When ZrSiO4 (I41/amd) is measured, the volume is 10.94 Å³/atom (diffraction). At the DFT (PBE) level, ZrSiO4 (I41/amd) shows a mean atomic volume of 11.2 Å³/atom.
At the DFT (PBEsol) level, a sheet of SnGeS2Se2 (remark: doubtful) shows an electron affinity χ of 5.71 eV.